Computed values

PBE+D3(BJ) gives a neutral Li interstitial in BiSb3S3Te3 (space group P1) (30-atom cell) a calculated max. energy gap near EF of 0.395 eV and a calculated E_LUMO − E_HOMO of 0.000 eV. HSE06@PBE predicts that the neutral V_Se defect (next to 3 Cd and 1 Zn) in ZnCdSSe (space group P3m1) (supercell of 32 atoms) has a calculated max. energy gap near EF of 1.794 eV and a calculated E_LUMO − E_HOMO of 1.794 eV. Experiment gives Cd0.5Zn0.5S0.5Se0.5 (wurtzite, P63mc) a band gap of 2.43 eV (film, 300 K, optical transmission). PBEsol+D3 gives a two-dimensional crystal of germanium monosulfide a calculated max. energy gap near EF of 1.650 eV and a calculated E_LUMO − E_HOMO of 1.650 eV. DFT (LDA) gives the neutral V_Ga defect (next to 1 Ga and 3 Te) in a sheet of Ga2TeSe (supercell of 36 atoms) a calculated max. energy gap near EF of 0.209 eV and a calculated E_LUMO − E_HOMO of 0.000 eV. TPSS predicts that the S_Cl defect in FePCl (space group Pmn21) (25% S substitution) has a calculated max. energy gap near EF of 0.331 eV and a calculated E_LUMO − E_HOMO of 0.331 eV. DFT-PBEsol gives the Zr_In defect (site 3 of 3) in GaIn3O6 (space group R3) (1 out of 12) a calculated max. energy gap near EF of 1.460 eV and a calculated E_LUMO − E_HOMO of 0.000 eV. PW91 gives the neutral V_Ti defect in columbite titania (supercell of 24 atoms) a calculated max. energy gap near EF of 2.101 eV and a calculated E_LUMO − E_HOMO of 0.000 eV. When TiO2 (Pbcn) is measured, the band gap is 3.18 eV (powder, nanostructure, valence-loss EELS and UV-VIS diffuse reflectance). MS2 predicts that Pb substituting for In in InAlO3 (space group R32) (1 in 8) has a calculated max. energy gap near EF of 1.328 eV and a calculated E_LUMO − E_HOMO of 0.000 eV. DFT-r2SCAN predicts that Sr substituting for K in rhombohedral KNbO3 (space group R3m) (1 in 7) has a calculated max. energy gap near EF of 2.095 eV and a calculated E_LUMO − E_HOMO of 0.000 eV. LDA+U predicts that Zn3CdO4 (space group Pm) has a calculated max. energy gap near EF of 0.435 eV and a calculated E_LUMO − E_HOMO of 0.435 eV. Experiment gives Zn3CdO4 (alloy, P63mc) a band gap of 2.46 eV (film, near-band-edge luminescence). DFT-PBEsol predicts that the Ti_Bi defect (site 1 of 3) in a sheet of Bi3SbSe3Te3 (1 out of 6) (remark: doubtful: the moment doesn't fit the electron count, so bands are partly filled on this k-mesh) has a calculated max. energy gap near EF of 0.839 eV and a calculated E_LUMO − E_HOMO of 0.000 eV. DFT-PBE predicts that the Br_Se defect (site 1 of 2) in Cd5SSe4 (space group Imm2) (25% Br substitution) has a calculated max. energy gap near EF of 0.296 eV and a calculated E_LUMO − E_HOMO of 0.000 eV. DFT-PBEsol predicts that the neutral V_Te defect (next to 4 Zn) in Zn2Hg2CdTe5 (space group Imm2) (supercell of 30 atoms) has a calculated max. energy gap near EF of 0.608 eV and a calculated E_LUMO − E_HOMO of 0.608 eV. WC gives the C_N defect (site 1 of 3) in Al5GaN6 (space group P31m) (1 out of 18) a calculated max. energy gap near EF of 2.850 eV and a calculated E_LUMO − E_HOMO of 0.022 eV. DFT-PBEsol predicts that Ga2PAs (space group P3m1) has a calculated max. energy gap near EF of 0.638 eV and a calculated E_LUMO − E_HOMO of 0.638 eV. When GaP0.5As0.5 (alloy, F-43m) is measured, the band gap is 2.05 eV. DFT-PBEsol predicts that the Cl_S defect in sodium bismuth sulfide (space group R-3m) (1 out of 14) has a calculated max. energy gap near EF of 1.333 eV and a calculated E_LUMO − E_HOMO of 0.000 eV. When NaBiS2 (alloy, Fm-3m) is measured, the band gap is 1.4 eV (nanostructure, optical absorption). DFT-PBEsol gives the neutral Te_i defect in Cd3MgSe2Te2 (space group Pm) (supercell of 32 atoms) a calculated max. energy gap near EF of 0.547 eV and a calculated E_LUMO − E_HOMO of 0.547 eV. DFT-PBE predicts that the O_N defect (site 7 of 7) in In3Sc3YN7 (space group R3m) (14.3% O substitution) has a calculated max. energy gap near EF of 0.291 eV and a calculated E_LUMO − E_HOMO of 0.000 eV. DFT-HSE06 gives the neutral V_Se defect in Hf3S5Se (space group P3m1) (supercell of 36 atoms) (remark: doubtful) a calculated max. energy gap near EF of 1.353 eV, a net μ_spin per cell of 0.000 Bohr magnetons and a largest single-site spin moment (m_max) of 0.062 Bohr magnetons. Experimentally, undoped Hf3S5Se (alloy, P-3m1) has a band gap of 1.73 eV (300 K, optical absorption edge). DFT-PBE predicts that lanthanum copper oxyselenide (space group P4/nmm) has a calculated max. energy gap near EF of 1.520 eV and a calculated E_LUMO − E_HOMO of 1.520 eV. In the lab, LaCuOSe (P4/nmm) shows a band gap of 2.8 eV (ZrCuSiAs type). DFT-HSE06 predicts that TaAu3S2Te2 (space group Cmm2) (at a (010) biaxial strain of -0.8%, indices referred to the ordered structure's axes) has a calculated max. energy gap near EF of 1.644 eV and a calculated E_LUMO − E_HOMO of 1.644 eV. optB88-vdW gives the neutral Sn_C defect in wurtzite tin carbide (space group P63mc) (supercell of 36 atoms) a calculated max. energy gap near EF of 0.328 eV and a calculated E_LUMO − E_HOMO of 0.328 eV. PBE+D3(BJ) predicts that 4H-silicon carbide has a calculated max. energy gap near EF of 2.227 eV and a calculated E_LUMO − E_HOMO of 2.227 eV. In experiments on it, the band gap is 3.26 eV (4H, indirect). DFT-HSE06 gives potassium tetrachloroplatinate(II) (space group P4/mmm) a calculated max. energy gap near EF of 3.401 eV and a calculated E_LUMO − E_HOMO of 3.401 eV.